DFT results

* ScAlB2O6 [R-3]: hybrid DFT (HSE06) mean atomic volume 8.9 Å³/atom
* CsPO2S [P-1]: r2SCAN+rVV10 mean atomic volume 22.6 Å³/atom [observed: CsPO2S (P21/c): volume = 23.69 Å³/atom (diffraction)]
* Sn6Ba2Li [P-3m1]: DFT (r2SCAN) intrinsic resistivity at 300 K 53.5 μΩ cm
* Mg4In5Al [P4/m]: DFT (r2SCAN) ρ 5.15 g/cc, formation energy with respect to competing phases 47 meV atom⁻¹, cohesive energy per atom 2.31 eV per atom, D(E_F) 0.38 per eV per atom